Calculations on Ni2PtMn (Pmm2) with SevenNet-0 (machine-learned potential) (remark: without LO-TO splitting) yield an ω_max(Γ) of 227 1/cm.
Calculations on a sheet of WMoS4 with GFN1-xTB (tight binding) (remark: without LO-TO splitting) yield an ω_max(Γ) of 433 1/cm.
With LDA, we obtain for InTlTe3 (R3m) (remark: without LO-TO splitting) an ω_max(Γ) of 126 1/cm.
Calculations on PbGe (F-43m) with revTPSS (remark: without LO-TO splitting) yield an ω_max(Γ) of 179 1/cm.
With PBEsol+U, we obtain for Au3CsO2 (P-3m1) (remark: doubtful: it relaxed to a cell whose proportions differ from the given one's by over 8%; without LO-TO splitting) an ω_max(Γ) of 525 1/cm.
Calculations on fluorite-type LuH2 (ε_biax = +1% in the (111) plane, all other strains zero) with CHGNet 0.3.0 (machine-learned potential) (remark: without LO-TO splitting) yield an ω_max(Γ) of 741 1/cm. In the lab, unstrained LuH2 (Fm-3m) shows a highest zone-centre phonon of 1200 cm⁻¹ (powder, Raman spectroscopy).
Calculations on Al2NaKTe4 (I422) (-1.5% uniaxial deformation along [001]) with r2SCAN (remark: without LO-TO splitting) yield an ω_max(Γ) of 348 1/cm.
Calculations on 1T-SnSe2 (P-3m1) (ε_biax = +3% in the (0001) plane, all other strains zero) with PBE+D3(BJ) (remark: without LO-TO splitting) yield an ω_max(Γ) of 226 1/cm.
Calculations on ZnMgO2 (P3m1) with PBEsol (remark: without LO-TO splitting) yield an ω_max(Γ) of 535 1/cm.
With CHGNet 0.3.0+D3(BJ) (machine-learned potential), we obtain for Ta2O5 (P21/m) (on the lattice of V2O5) (remark: doubtful: it relaxed to a cell whose proportions differ from the given one's by over 8%; without LO-TO splitting) an ω_max(Γ) of 957 1/cm.
Calculations on InCuSSe (Pmm2) (-2.25% uniaxial deformation along [100]) with MACE-MPA-0 (machine-learned potential) (remark: without LO-TO splitting) yield an ω_max(Γ) of 270 1/cm.
With MACE-MPA-0 (machine-learned potential), we obtain for TaNbSe5 (Pm) (remark: without LO-TO splitting) an ω_max(Γ) of 208 1/cm.
With PBE, we obtain for cubic CaTiO3 (Pm-3m) (remark: without LO-TO splitting) an ω_max(Γ) of 558 1/cm.
Calculations on ferroelectric TaLiO3 ((0001) in-plane biaxial strain of +1.2%) with SevenNet-l3i5+D3(BJ) (machine-learned potential) (remark: without LO-TO splitting) yield an ω_max(Γ) of 902 1/cm.
Calculations on CaGa2P2 (P63/mmc) with r2SCAN (remark: without LO-TO splitting) yield an ω_max(Γ) of 334 1/cm.
Calculations on Ga2La (P6/mmm) ((0001) in-plane biaxial strain of +1.5%) with PET-OMat-S (machine-learned potential) (remark: without LO-TO splitting) yield an ω_max(Γ) of 219 1/cm.
Calculations on rhombohedral Sb (+1.5% uniaxial deformation along [0001]) with PBE (remark: without LO-TO splitting) yield an ω_max(Γ) of 148 1/cm. Experimentally, unstrained Sb (rhombohedral beta-antimony, R-3m) has a highest zone-centre phonon of 150.1 cm⁻¹ (Raman microscopy).
With SevenNet-l3i5 (machine-learned potential), we obtain for Na6Se2O8FCl (Fm-3m) (remark: without LO-TO splitting) an ω_max(Γ) of 829 1/cm.
Calculations on VO2 (I41/amd) with MACE-MPA-0 (machine-learned potential) (remark: without LO-TO splitting) yield an ω_max(Γ) of 416 1/cm. Experiment gives VO2 (low-temperature phase, P21/c) a highest zone-centre phonon of 710 cm⁻¹ (infrared-active, E perpendicular to a_m, infrared spectroscopy).
Calculations on Sc2SnTe4 (R-3m) with LDA (remark: without LO-TO splitting) yield an ω_max(Γ) of 245 1/cm.
Calculations on WNbSe2Te2 (P3m1) with optB88-vdW (remark: without LO-TO splitting) yield an ω_max(Γ) of 277 1/cm.
Calculations on TaPb2ScO6 (Amm2) ((010) in-plane biaxial strain of +1.2%) with SevenNet-l3i5 (machine-learned potential) (remark: without LO-TO splitting) yield an ω_max(Γ) of 685 1/cm. Measurements on unstrained TaPb2ScO6 (Fm-3m) find a highest zone-centre phonon of 830 cm⁻¹ (Raman scattering).
Calculations on Ga2AlAs3 (Imm2) (+2% biaxial strain in the (001) plane, other dimensions held) with PBEsol (remark: without LO-TO splitting) yield an ω_max(Γ) of 338 1/cm.
Calculations on 2H-InCuO2 (P63/mmc) ((0001) in-plane biaxial strain of +1.2%) with PET-OMAD-S+D3(BJ) (machine-learned potential) (remark: without LO-TO splitting) yield an ω_max(Γ) of 721 1/cm. In experiments on unstrained InCuO2 (3-layer polytype, R-3m), the highest zone-centre phonon is 678 cm⁻¹ (powder, Raman).